First-principles data

In the lab, unstrained LaSi2 (tetragonal, I41/amd) shows a band gap of 0 eV (a metal, no gap). DFT (r2SCAN) predicts that LaSi2 (I41/amd) (on the lattice of CmSi2) has a theoretical energy band gap of 0.00 eV.
DFT (PBEsol) predicts that Ag8Ni (I4/mmm) has a V/N of 15.9 Å3/atom.
As measured, InSe (P63/mmc) has a band gap of 1.34 eV (as the energy of the lowest free exciton, at 17 K, by optical absorption, on a single crystal). evGW@r2SCAN gives β-indium monoselenide (P6_3/mmc) (+1% uniaxial strain along [0001]) a theoretical energy band gap of 1.63 eV.
DFT (PBEsol) predicts that AuPbBi (P3m1) (-1% biaxial strain in the (0001) plane) has a theoretical energy band gap of 0.00 eV.
rVV10 gives CI3F3Ge (C2/m) a hole effective mass m_h* harmonically averaged over directions of 1.654 mₑ.
r2SCAN+SOC predicts that Hf2Sn (I4/mmm) (+1.5% biaxial strain in the (001) plane) (remark: doubtful: the average over energy may be far from the value at the Fermi level itself, and can even change the other way) has a DOS near E_F (about ±0.2 eV) of 0.489 states/eV per atom.
PET-OMat-S (machine-learned potential) predicts that NaAg2TlSe2 (P-3m1) has an elastic constant C44 of 10.44 GPa, a polycrystalline Poisson's ratio ν (Hill average) of 0.323, a polycrystalline P-wave velocity of 2.683 km/s, a transverse wave speed c_T in a polycrystalline solid of 1.372 km/s and a Debye temperature Θ_D from the average sound velocity of 155.9 K.
Measurements on CoCl2 (rhombohedral, R-3m) find an ordered moment of 3.1 μB (for Co, neutron diffraction). M08-SO gives cobalt chloride (CoCl2) (P-3m1) a highest spin magnetic moment among all atomic sites of 2.707 μB.
DFT (PBEsol) predicts that Ca2SF2 (P-3m1) has an enthalpy of formation of -3.23 eV per atom.
hybrid DFT (HSE06) predicts that Hg9Li (Pmmm) has an enthalpy of formation of -0.08 eV per atom.
hybrid DFT (HSE06) predicts that ZnIn2SnAs4 (I-42m) has a theoretical min. direct gap of 0.545 eV.
rVV10 predicts that C20H10N4O2 (P-1) (at 3 GPa) has a theoretical min. direct gap of 1.052 eV.
rev-vdW-DF2 predicts that Ni3Te4 (R-3m) has an enthalpy of formation of -0.19 eV per atom.
Experiment gives Mn3Ge (D0_22, I4/mmm) a saturation moment per atom of 0.23 μB (298 K, composition Mn3.4Ge). DFT-LDA predicts that Mn3Ge (Pm-3m) (spins up-up-down) has a total magnetic moment per atom of 0.33 Bohr magnetons per atom.
DFT (r2SCAN) predicts that ordered PbSe0.6Te0.4 (R-3m) has a V/N of 31.5 Å3/atom.
rSCAN gives rock-salt YSe (Fm-3m) (at 1.5 GPa) a DOS near E_F (about ±0.2 eV) of 0.479 states/eV per atom and a ⟨v_F⟩ of 8.750 10⁵ m/s.